Formula & Symmetry & Method & Volume [Å³ per atom] & experiment \\
\hline
YH3 & P63cm & r2SCAN meta-GGA & 9.6 & YH3 (P-3c1): volume 9.57 Å³/atom (diffraction) \\
Ni$_2$PtW & I-4m2 & r2SCAN meta-GGA & 12.8 & - \\
IrMgNbRh & F-43m & r2SCAN meta-GGA & 15.4 & - \\
HfFeH3 & Cmcm & r2SCAN meta-GGA & 7.8 & - \\
La$_3$Si & Cmcm & r2SCAN meta-GGA & 32.8 & - \\
C$_8$H$_{10}$Cl$_2$MnN$_4$O$_2$ & C2/c & r2SCAN+rVV10 & 10.6 & - \\
La2Pt4Ga3Sb & P-4m2 & r2SCAN meta-GGA & 20.4 & - \\
KSrSmBr6 & P-31c & r2SCAN+rVV10 & 37.5 & - \\